Simulation summary

HSE06 run on Ba2Cu2H5Br [P6_3/mmc, no. 194] finished: computed min. direct gap = 3.28 eV
HSE06 run on Ba2BiTe [P6_3/mmc, no. 194] finished: computed min. direct gap = 1.25 eV
PBE run on Li2B2H7(BH4) [P1] finished: computed min. direct gap = 6.56 eV
HSE06 run on NaMn4HO4 [I-4] finished: computed min. direct gap = 3.13 eV
r2SCAN run on RbPaN2 [Imma], no spin finished: computed min. direct gap = 0.40 eV
HSE06 run on CaVF7 [Imma, no. 74] finished: computed min. direct gap = 3.57 eV
r2SCAN run on SrLaFe2O6 [R-3, no. 148] finished: computed min. direct gap = 0.07 eV
PBE0 run on magnesium metagermanate ilmenite finished: computed min. direct gap = 6.88 eV, D_calc = 4.98 g/cm³, formation energy ΔEcp relative to the most competing phases = 15 meV per atom [expt.: density 4.97 g/cm³ (ilmenite); MgGeO3 (Pbca): optical gap 5.68 eV (polycrystal, 295 K, diffuse reflectance)]
HSE06 run on CsPt2Se3 [R-3m, no. 166] finished: computed min. direct gap = 1.76 eV
HSE06 run on Lu2GaAlO6 [P21/c] finished: computed min. direct gap = 6.70 eV, D_calc = 8.74 g/cm³, formation energy ΔEcp relative to the most competing phases = 34 meV per atom
HSE06 run on Cs2AgSbCl6 [P4mm] finished: computed min. direct gap = 1.24 eV
HSE06 run on AgAsSeS [Cc] finished: computed min. direct gap = 1.26 eV
HSE06 run on NaBeAs [P-6m2, no. 187] finished: computed min. direct gap = 1.97 eV
HSE06 run on cubic perovskite AgNiF3 [Pm-3m, no. 221] finished: computed min. direct gap = 3.74 eV, D_calc = 5.89 g/cm³
r2SCAN+U+rVV10 run on KMnO2 [C2/m, no. 12] finished: computed min. direct gap = 2.14 eV
r2SCAN run on Lu2AsH3 [P-3m1, no. 164] finished: computed min. direct gap = 1.62 eV